Simulation summary

We ran PET-OMAD-S (machine-learned potential) on TiPt3Ag2 (space group Cmmm) and found that its V/N is 15.4 Å^3/atom.
We ran WC on KInBr₃ (space group No. 146) and found that its V/N is 35.5 Å^3/atom.
When CaRhO6Br (space group P312) (-2.4% biaxial strain in the (0001) plane) is calculated with DFT-r2SCAN, the V/N is 12.1 Å^3/atom.
Experimentally, unstrained PbZrO3 (Pbam) has a volume of 14.27 Å³/atom (100 K, diffraction). When PbZrO₃ (space group No. 148) (+1% uniaxial strain along [0001]) is calculated with DFT-HSE06 (remark: doubtful: it relaxed to a cell whose proportions differ from the given one's by over 8%), the V/N is 19.2 Å^3/atom.
We ran Stillinger-Weber (force field) on Cd₄SeTeS₂ (space group No. 38) and found that its V/N is 27.7 Å^3/atom.
We ran SevenNet-0 (machine-learned potential) on In₄C₃ (space group No. 166) and found that its V/N is 16.7 Å^3/atom.
Experiment gives La3CoInS7 (P63) a volume of 23.24 Å³/atom (173 K, diffraction). We ran DFT-PBEsol on La₃CoInS₇ (space group No. 173) (no spin) and found that its V/N is 22.2 Å^3/atom.
We ran SevenNet-0 (machine-learned potential) on Ba2HfBiO6 (space group P-1) (remark: doubtful) and found that its V/N is 16.1 Å^3/atom.
When Ta₂NbRu₃ (space group No. 123) (at 20 GPa) is calculated with DFT-PBEsol, the V/N is 14.5 Å^3/atom.
When Pb₃Hg₂S₅ (space group No. 139) is calculated with MACE-MPA-0 (machine-learned potential), the V/N is 25.2 Å^3/atom.
We ran PET-OMat-S (machine-learned potential) on Mn₃Ir₂PdNi₆ (space group No. 25) and found that its V/N is 12.3 Å^3/atom.
We ran DFT-HSE06 on Ba₂Mo₂PO₅ (space group No. 123) and found that its V/N is 14.4 Å^3/atom.